Calculated properties

r²SCAN run on In3Al2AsSb4 (R3m), -1.5% biaxial strain in the (0001) plane, other dimensions held (remark: without LO-TO splitting) finished: top optical phonon = 359 cm⁻¹
r²SCAN run on ordered Cd0.5Zn0.5S0.5Se0.5 (P3m1, no. 156), (0001) in-plane biaxial strain of -1.6% (remark: without LO-TO splitting) finished: top optical phonon = 336 cm⁻¹
optB88-vdW run on BaPdZn2 (R-3m), +1.2% biaxial strain in the (0001) plane finished: lowest optical phonon at the zone centre (negative if imaginary) = 53.89 cm⁻¹
HSE run on AuNi3Sn2 (P6/mmm, no. 191) finished: density of states within about 0.2 eV of the Fermi level = 0.407 states/eV per atom
r²SCAN run on fluorite-type H2Lu (remark: without LO-TO splitting) finished: top optical phonon = 1217 cm⁻¹ [lab value: highest zone-centre phonon 1200 cm⁻¹ (powder, Raman spectroscopy)]
optB88-vdW run on ordered TiTaSi0.25Ge0.75 (Amm2, no. 38), (100) in-plane biaxial strain of -1.2% finished: density of states within about 0.4 eV of the Fermi level = 0.611 states/eV per atom
HSE run on Ta5V (P-3m1, no. 164) finished: bulk modulus = 202 GPa
GGA-PBEsol run on Cs2RbAlF6 (Fm-3m) finished: density = 4.485 g/cm³, mean distance to the nearest neighbour = 2.189 Å, lattice constant a = 9.000 Å, mean distance from the Al site to its 6 nearest neighbours = 1.829 Å
HSE run on AgNaSe4Y2 (P2/m, no. 10), uniaxial strain ∥ [010]: -3%, transverse dimensions constant finished: mean distance to the nearest neighbour = 2.856 Å, shortest distance from Se to its first shell of neighbours = 2.828 Å, longest distance from Se to its first shell of neighbours = 2.998 Å
PET-OMAD-S (machine-learned potential) run on AuSbSn2 (R-3m, no. 166), (0001) in-plane biaxial strain of +3%, no out-of-plane cell relaxation (remark: without LO-TO splitting) finished: top optical phonon = 105 cm⁻¹
GGA-PBEsol run on AlGaLiSc (Pmmm, no. 47) finished: transverse speed of sound in a polycrystal = 3.516 km/s, elastic Debye temperature = 452.3 K
OFR2 run on CdTi5 (P-6m2, no. 187), 10 GPa finished: volume = 16 Å³ per atom
GGA-PBEsol run on AlCInZr2 (P4/mmm, no. 123) finished: energy of formation = -0.4 eV per atom
GGA-PBEsol run on Se5Ta2 (Cmmm, no. 65) finished: volume = 28 Å³ per atom
GGA-PBEsol run on AlHNNa (P63mc, no. 186) finished: elastic constant C13 = 28.26 GPa, elastic constant C33 = 108.2 GPa, elastic constant C44 = 40.69 GPa, Poisson's ratio (Hill average) = 0.220, longitudinal speed of sound in a polycrystal = 8.155 km/s, transverse speed of sound in a polycrystal = 4.884 km/s
GGA-PBEsol run on CaRhZn2 (R3m, no. 160) finished: volume = 20 Å³ per atom
GGA-PBEsol run on AsInO4 (Cmmm, no. 65) (remark: without LO-TO splitting) finished: top optical phonon = 766 cm⁻¹
r²SCAN run on AlGaMgS3Te (P1, no. 1) finished: mean electron mass = 0.32 electron masses
r²SCAN run on CdCu2HfSe2Te2 (Fmm2, no. 42), (001) in-plane biaxial strain of +1% (remark: doubtful) finished: mean electronic relative permittivity = 8.999, long-wavelength refractive index (mean over directions) = 3.000
MACE-MPA-0 (machine-learned potential) run on ordered Mg1.5Hg0.5MnS3 (P3m1, no. 156) (remark: not the ground state) finished: lowest optical phonon at the zone centre (negative if imaginary) = 21.55 cm⁻¹
BEEF-vdW run on Co3MgMn6O16 (P3m1, no. 156) (remark: not the ground state) finished: energy of formation = -1.6 eV per atom
LDA run on P4Sn3 (P-43m, no. 215) finished: hole mass (harmonic mean over directions) = 0.401 m_e
r²SCAN run on Ta4C3O (Pm-3m) finished: volume = 11 Å³ per atom
r²SCAN run on SrHfO3 (Cmcm), +2% biaxial strain in the (001) plane, other dimensions held finished: energy relative to the unstrained cell = 12.94 meV/atom, mean in-plane stress, positive in tension = 7.282 GPa
SCAN run on Ba2O6TaTi (P4/mmm, no. 123), cell parameters taken from Ba2AlTaO6 finished: density of states within about 0.2 eV of the Fermi level = 0.211 states/eV per atom
SevenNet-l3i5 (machine-learned potential) run on O6Sn2Zr (P-31m, no. 162) finished: volume = 13 Å³ per atom
r²SCAN run on CsHgInF6 (P312) (remark: doubtful) finished: hole mass (harmonic mean over directions) = 7.819 m_e
r²SCAN run on CrV4 (R-3m, no. 166), strained +0.75% in shear between [11-20] and [0001] (remark: without LO-TO splitting) finished: top optical phonon = 280 cm⁻¹
GGA-PBEsol run on Au4MgTi (Cmmm, no. 65) finished: bulk modulus = 148 GPa
GGA-PBEsol run on CuGa2SnSr (Imm2, no. 44) finished: resistivity at 300 K = 17 μΩ cm
TPSS run on Zr4B2TeSe (P-6m2) finished: density of states within about 0.2 eV of the Fermi level = 0.503 states/eV per atom
GGA-PBEsol run on AlBN2 (P-4m2, no. 115) (remark: without LO-TO splitting) finished: top optical phonon = 1063 cm⁻¹